DFT results

A15 CoV3, under biaxial strain of +1.6% in the (001) plane / GGA-PBEsol / average in-plane stress (σxx + σyy)/2 (tensile > 0): 7.325 GPa
Ni9Cr3O16 [P-4m2] / r²SCAN / highest spin moment of any atom: 1.810 Bohr magnetons
GeSn6C [Pm] / GGA-PBEsol / average volume per atom: 28 Å³ per atom
InGaO3 [R3c], +1.6% uniaxial strain along [11-20] / r²SCAN / strain energy per atom: 2.135 meV/atom / tension-positive uniaxial stress: 3.924 GPa
Ge2SiN4 [Cc], under biaxial strain of -4.5% in the (010) plane / GGA-PBE (remark: doubtful) / harmonic mean of the directional hole effective masses: 1.161 mₑ
WO3 [Pm-3m], +1% biaxial strain in the (001) plane, other dimensions held / GGA-PBE / calculated direct band gap: 1.595 eV [measured: unstrained WO3 (P21/c): smallest direct gap 3.5 eV (direct optical gap, photoelectrochemical)]
fluorite-type Sn2Pt, under biaxial strain of -2.4% in the (001) plane, other dimensions fixed / GGA-PBEsol / density of states N(E) averaged over approximately EF ± 0.2 eV: 0.322 states/eV per atom / average vF: 8.923 10⁵ m/s / average in-plane stress (σxx + σyy)/2 (tensile > 0): -6.440 GPa
Pb2ZrTiO6 [Amm2] / GGA-PBEsol / longest Pb–X distance (X = first-shell neighbor): 2.652 Å
BiCrO3 [R32], -3% uniaxial strain along [0001] / PBE+U / highest spin moment of any atom: 2.943 Bohr magnetons [measured: unstrained BiCrO3 (C2/c): ordered moment 2.55 μB (for Cr, by neutron diffraction)]
CdPbTe2 [R-3m] / PET-OMAD-S (machine-learned potential) / bulk modulus: 45 GPa
orthorhombic perovskite HfSrO3 [Pnma] / GGA-PBE / calculated band-gap energy: 4.2 eV [measured: HfSrO3 (Pnma): band gap 6.1 eV (film, spectroscopic ellipsometry)]
Ti4NbN5 [R-3m] / AM05 (remark: doubtful: it includes the strain energy of another functional's geometry) / formation energy per atom: -1.9 eV per atom